Simulation summary

tetragonal CuGaO$_{2}$ (I4mm, #107)
functional: r2SCAN+D3(BJ)-ATM
theoretical bandgap: 0.0 eV
measured: CuGaO2 (delafossite): optical gap 3.6 eV (direct absorption edge)

CdHg4Te5 (Imm2)
functional: r2SCAN+D3(BJ)
theoretical bandgap: 0.0 eV
measured: Hg0.8Cd0.2Te (alloy, F-43m): band gap 0.16 eV (298 K, optical absorption)

tetragonal AlMg$_{2}$O$_{6}$Ta (P4/mmm, #123)
functional: GW (G₀W₀@PBE)
theoretical bandgap: 3.0 eV

ScAlN2 (P3m1)
functional: PBE0
theoretical bandgap: 5.1 eV

monoclinic CaCl$_{6}$Mg$_{2}$ (C2/m, #12)
functional: PBE+D3(BJ)
theoretical bandgap: 5.1 eV

orthorhombic HfNb$_{2}$Si$_{3}$ (Cmmm, #65)
functional: PBEsol
theoretical bandgap: 0.0 eV

trigonal GeMgN$_{2}$ (P3m1, #156), (0001)-plane biaxial strain: +1%, cell clamped out of plane
functional: LDA
theoretical bandgap: 0.3 eV
measured: GeMgN2 (Pna21): band gap 4.28 eV (film, optical transmittance)

trigonal HfS$_{6}$SnZr (P3m1, #156), pressurized to 6 GPa
functional: r2SCAN
theoretical bandgap: 0.0 eV

Bi4SSeTe4 (C2/m)
functional: revPBE+D3(BJ)
remark: doubtful: the gap is so narrow that the bands may be crossed or inverted
theoretical bandgap: 0.1 eV

monoclinic Si$_{5}$Sn (P2$_{1}$/m, #11), (001)-plane biaxial strain: +2%, cell clamped out of plane
functional: HSE03
theoretical bandgap: 0.8 eV

phenacite-type Ge$_{3}$N$_{4}$, under biaxial strain of +0.75% in the (0001) plane
functional: r2SCAN
theoretical bandgap: 2.5 eV

Bi$_{2}$Se$_{3}$, ultrathin sheet
functional: HSE06
theoretical bandgap: 1.5 eV

tetragonal Hg$_{2}$S$_{2}$SeZn (I$\bar{4}$m2, #119)
functional: HSE06
theoretical bandgap: 0.9 eV

LiAsNF (R3m)
functional: r2SCAN+D3(BJ)
theoretical bandgap: 1.8 eV

cubic AgCs$_{2}$F$_{6}$Y (Fm$\bar{3}$m, #225), (110)-plane biaxial strain: +4.5%, cell clamped out of plane
functional: HSE06@PBE
theoretical bandgap: 5.4 eV

orthorhombic B$_{3}$N$_{4}$Sc (Imm2, #44), with the lattice vectors of AlB$_{3}$N$_{4}$
functional: GFN1-xTB (tight binding)
theoretical bandgap: 0.6 eV

orthorhombic Al$_{3}$InN$_{6}$Sc$_{2}$ (Amm2, #38)
functional: LAK
theoretical bandgap: 1.2 eV

hexagonal C$_{4}$TaV$_{3}$ (P$\bar{6}$m2, #187), with the lattice vectors of TaNb$_{3}$C$_{4}$
functional: PBE
theoretical bandgap: 0.0 eV

tetragonal AsKMg (P4/nmm, #129)
functional: AM05
theoretical bandgap: 1.2 eV

orthorhombic BaO$_{6}$SrTiZr (Pmm2, #25), -0.75% strain applied along the [001] axis
functional: HSE06
theoretical bandgap: 3.9 eV

orthorhombic Cd$_{3}$SeTe$_{2}$ (Imm2, #44), +2.4% [010]/[100] shear strain
functional: LDA
theoretical bandgap: 0.5 eV

cubic perovskite CaO$_{3}$Ti
functional: HSE06
theoretical bandgap: 3.2 eV
measured: CaO3Ti (Pnma): band gap 3.2 eV (powder, 295 K, UV-vis absorption)

Hf3S5Se, sheet, +1.5% biaxial strain in its plane
functional: PBEsol
theoretical bandgap: 1.2 eV

trigonal Al$_{3}$InP$_{4}$ (P3m1, #156), under biaxial strain of +3% in the (11$\bar{2}$0) plane
functional: PBEsol0
theoretical bandgap: 2.5 eV

tetragonal OZn (P4$_{2}$/mnm, #136), -2.25% strain along [100], no Poisson relaxation
functional: HSE06@PBE
theoretical bandgap: 2.6 eV
measured: unstrained OZn (hexagonal, P63mc): band gap 3.3 eV

trigonal Se (P3221), -2.4% biaxial strain in the (10-10) plane
functional: GW (G₀W₀@PBEsol)
theoretical bandgap: 1.0 eV
measured: unstrained Se (hexagonal (grey, metallic), P3121): band gap 1.79 eV (300 K)

tetragonal CdLi$_{2}$S$_{4}$Si (I$\bar{4}$, #82), -2% strain applied along the [001] axis
functional: HSE06@PBE
theoretical bandgap: 4.2 eV
measured: unstrained CdLi2S4Si (orthorhombic, Pmn21): band gap 3.76 eV

cubic double perovskite CrO$_{6}$ReSr$_{2}$, under biaxial strain of -3.6% in the (111) plane
functional: PBEsol
remark: doubtful
theoretical bandgap: 0.0 eV
measured: CrO6ReSr2 (Fm-3m): band gap 0.21 eV (film, optical absorption and electrical transport)

monoclinic HfSi$_{2}$Zr (P2$_{1}$/c, #14), +3% strain applied along the [001] axis
functional: r2SCAN
theoretical bandgap: 0.0 eV

GeSiS2Se2 (C2), +0.5% uniaxial strain along [001]
functional: GW (G₀W₀@PBEsol)
theoretical bandgap: 2.8 eV

tetragonal Cl$_{6}$Cs$_{2}$LiY (I4/mmm, #139)
functional: HSE06
theoretical bandgap: 6.4 eV
measured: Cl6Cs2LiY (Fm-3m): band gap 7.5 eV (estimate from optical spectroscopy)

GeSc$_{2}$Te$_{4}$, ultrathin sheet, uniaxial strain of +2.4% parallel to the shortest primitive vector, no Poisson relaxation
functional: PBEsol
theoretical bandgap: 0.8 eV